DFT results

When I1 In1 Sn1 Te1 (space group Pmn2₁) is calculated with r²SCAN+rVV10, the volume is 33.9 Å³/atom.
We ran r²SCAN+rVV10 on Cl4 Dy2 Mg1 O2 (space group R3̄m) and found that its volume is 20.2 Å³/atom.
When F2 H4 N2 Sn1 (space group C2/m) is calculated with r²SCAN+rVV10, the volume is 9.2 Å³/atom. In experiments on it, the volume is 9.46 Å³/atom (293 K, diffraction).
When Ca1 F6 Ge1 (space group R3̄) is calculated with DFT (r2SCAN), the volume is 14.3 Å³/atom.
We ran optB86b-vdW on alpha-GeTe (space group R3m) and found that its volume is 27.4 Å³/atom. When GeTe (Fm-3m) is measured, the volume is 27.27 Å³/atom (diffraction).
When Ag1 Bi1 Li2 (space group F4̄3m) is calculated with hybrid DFT (HSE06), the volume is 19.6 Å³/atom. As measured, it has a volume of 19.10 Å³/atom (diffraction).
We ran r²SCAN+rVV10 on thallium(I) sulfide (space group P31m) and found that its volume is 28.9 Å³/atom. In the lab, Tl2S (R3) shows a volume of 28.91 Å³/atom (diffraction).
When LiMg2Ga2 (space group P4/m) is calculated with DFT (r2SCAN), the volume is 17.9 Å³/atom.
We ran DFT (r2SCAN) on In2 Th1 (space group P6/mmm) and found that its volume is 26.9 Å³/atom.
We ran optB86b-vdW on rhombohedral germanium selenide and found that its volume is 23.0 Å³/atom. As measured, GeSe (Pnma) has a volume of 22.91 Å³/atom (diffraction).
When LiSrN (space group Pnma) is calculated with DFT (r2SCAN), the volume is 16.5 Å³/atom.
When C1 Cs1 F1 Hg1 O3 (space group P6̄) is calculated with DFT (r2SCAN), the volume is 17.2 Å³/atom.
We ran DFT (r2SCAN) on Br1 N1 O1 Sm2 (space group P3m1) and found that its volume is 20.0 Å³/atom.
When Bi1 Th1 (space group Fm3̄m) is calculated with DFT (r2SCAN), the volume is 34.2 Å³/atom.
When Tl8B2Se6BrCl (space group Amm2) is calculated with DFT (r2SCAN), the volume is 31.1 Å³/atom.
We ran r²SCAN+rVV10 on Hg1 Mg1 (space group Pm3̄m) and found that its volume is 20.2 Å³/atom. When it is measured, the volume is 20.35 Å³/atom (diffraction).
When Hg1 La1 Mo2 O8 (space group P1̄) is calculated with DFT (r2SCAN), the volume is 18.4 Å³/atom.
When defect chalcopyrite zinc indium telluride is calculated with r²SCAN+rVV10, the volume is 33.4 Å³/atom.
When aluminum niobate (space group I4₁md) is calculated with DFT (r2SCAN), the volume is 10.3 Å³/atom.
We ran r²SCAN+rVV10 on Tl2In2SeS3 (space group P-3m1) and found that its volume is 24.5 Å³/atom.
We ran DFT (r2SCAN) on Ga1 Ge2 Nb12 Te1 (space group Fm3̄) and found that its volume is 17.4 Å³/atom.
We ran DFT (r2SCAN) on C3 K2 Li1 N3 S3 (space group Pna2₁) and found that its volume is 20.4 Å³/atom.
We ran r²SCAN+rVV10 on indium(III) bromide (space group C2/m) and found that its volume is 30.9 Å³/atom. Experiment gives it a volume of 30.33 Å³/atom (diffraction).
When Be1 K2 O2 (space group P2₁/c) is calculated with r²SCAN+rVV10, the volume is 15.6 Å³/atom.